Simulation summary

[DFT-PBE] monoclinic SmPO₄ (remark: 4f levels left out): calculated minimum vertical gap between the valence and conduction bands = 5.80 eV
[mTASK] Fe₂B₂O₅ (space group P-1), structure from r2SCAN with a Hubbard U correction: calculated minimum vertical gap between the valence and conduction bands = 1.94 eV; vs measured: band gap 3.6 eV (absorption edge from diffuse reflectance)
[TASK] K₃Ta₂AsSe₁₁ (space group Cc), r2SCAN+rVV10 optimized structure: calculated minimum vertical gap between the valence and conduction bands = 1.84 eV
[SCAN] ZnBr₂ (space group I4₁/acd): calculated minimum vertical gap between the valence and conduction bands = 3.87 eV
[GLLB-SC] orthorhombic FeTe₂, structure relaxed at the r²SCAN level: calculated minimum vertical gap between the valence and conduction bands = 0.81 eV
[optB88-vdW] cubic BAs (space group F-43m): calculated minimum vertical gap between the valence and conduction bands = 3.29 eV; vs measured: smallest direct gap 4.12 eV (298 K, ellipsometry)
[G0W0 from r2SCAN, plus r2SCAN's shift by spin-orbit coupling] zinc-blende ZnSe (space group F-43m), structure relaxed at the r²SCAN level: calculated minimum vertical gap between the valence and conduction bands = 2.64 eV; vs measured: band gap 2.8 eV (0 K)
[evGW0] Ba₂InSbSe₅ (space group Cmc2₁), r2SCAN+rVV10 optimized structure: calculated minimum vertical gap between the valence and conduction bands = 2.38 eV
[r2SCAN+rVV10] BaLa₂ZnO₅ (space group I4/mcm): calculated minimum vertical gap between the valence and conduction bands = 3.85 eV
[B3LYP] rock-salt SrSe (space group Fm-3m): calculated minimum vertical gap between the valence and conduction bands = 4.17 eV; vs measured: smallest direct gap 4.47 eV (single crystal, optical spectra)
[PBE0] CaMn₂O₄ (space group Pbcm): calculated minimum vertical gap between the valence and conduction bands = 4.67 eV
[HISS] chalcopyrite AgGaSe₂, structure relaxed at the r²SCAN level: calculated minimum vertical gap between the valence and conduction bands = 1.83 eV; vs measured: band gap 1.8 eV (chalcopyrite, 298 K, direct)
[BEEF-vdW] Ba₂V₄Te₃O₁₈ (space group C2/c) (remark: it relaxed far from the starting structure): calculated minimum vertical gap between the valence and conduction bands = 2.95 eV
[HSE06+D3] Li₂In₂GeS₆ (space group Cc): calculated minimum vertical gap between the valence and conduction bands = 3.05 eV; vs measured: band gap 3.45 eV
[DFT-r2SCAN] In₂Te₃ (space group Imm2): calculated minimum vertical gap between the valence and conduction bands = 0.58 eV; vs measured: In2Te3 (F-43m): smallest direct gap 1.14 eV (298 K)
[SCAN] monoclinic CaSi₂O₅: calculated minimum vertical gap between the valence and conduction bands = 6.06 eV
[PBE+D3] monoclinic GeP (space group C2/m): calculated minimum vertical gap between the valence and conduction bands = 0.38 eV; vs measured: band gap 0.9 eV
[BLYP] GaBr₃ (space group P2₁/c) (remark: it relaxed far from the starting structure): calculated minimum vertical gap between the valence and conduction bands = 3.38 eV
[DFT-HSE06] Cs₂Cd₃Te₄ (space group Ibam): calculated minimum vertical gap between the valence and conduction bands = 2.46 eV; vs measured: band gap 2.45 eV (direct)
[DFT-HSE06] α-SnSe: calculated minimum vertical gap between the valence and conduction bands = 1.44 eV; vs measured: smallest direct gap 1.07 eV (orthorhombic (GeS-type, Pnma), single crystal, 20 K, photoreflectance)
[r2SCAN0] rhombohedral S: calculated minimum vertical gap between the valence and conduction bands = 4.26 eV
[G0W0 from r2SCAN, plus r2SCAN's shift by spin-orbit coupling] corundum-type Rh₂O₃, structure relaxed at the r²SCAN level: calculated minimum vertical gap between the valence and conduction bands = 1.79 eV; vs measured: Rh2O3 (III, Pbca): band gap 1.2 eV
[DD-RSH-CAM with spin-orbit coupling] NaCl-type SrO, structure relaxed at the r²SCAN level: calculated minimum vertical gap between the valence and conduction bands = 6.43 eV; vs measured: smallest direct gap 5.79 eV (NaCl structure, 2 K, at X)
[vdW-DF3-opt2] ilmenite-type MgTiO₃: calculated minimum vertical gap between the valence and conduction bands = 3.60 eV; vs measured: band gap 3.7 eV (geikielite)
[LAK] CsErZnTe₃ (space group Cmcm) (remark: 4f levels left out): calculated minimum vertical gap between the valence and conduction bands = 1.89 eV; vs measured: band gap 2.12 eV (approximate value)
[DFT (LDA)] Pb₄V₂O₄(Se₂O₅)(SeO₃)₄ (space group Fdd2): calculated minimum vertical gap between the valence and conduction bands = 2.17 eV
[DD-r2SCANH] PrLuSe₃ (space group Cmcm), r2SCAN+rVV10 optimized structure (remark: 4f levels left out): calculated minimum vertical gap between the valence and conduction bands = 1.84 eV
[r2SCAN0] TmFeO₃ (space group Pnma) (remark: 4f levels left out): calculated minimum vertical gap between the valence and conduction bands = 5.17 eV
[HLE17] CdSiP₂ chalcopyrite, structure relaxed at the r²SCAN level: calculated minimum vertical gap between the valence and conduction bands = 2.25 eV; vs measured: smallest direct gap 2.71 eV (chalcopyrite, 90 K, thermoreflectance)
[QSGW] Na2Ta4O11 (space group R-3c), on the r2SCAN structure: calculated minimum vertical gap between the valence and conduction bands = 6.65 eV; vs measured: smallest direct gap 4.5 eV (powder, UV-vis diffuse reflectance)
[vdW-DF3-opt2] monoclinic TlGaSe₂ (remark: it relaxed far from the starting structure): calculated minimum vertical gap between the valence and conduction bands = 1.16 eV
[DD-RSH-CAM] rock-salt NaF, structure relaxed at the r²SCAN level: calculated minimum vertical gap between the valence and conduction bands = 13.71 eV; vs measured: band gap 11.5 eV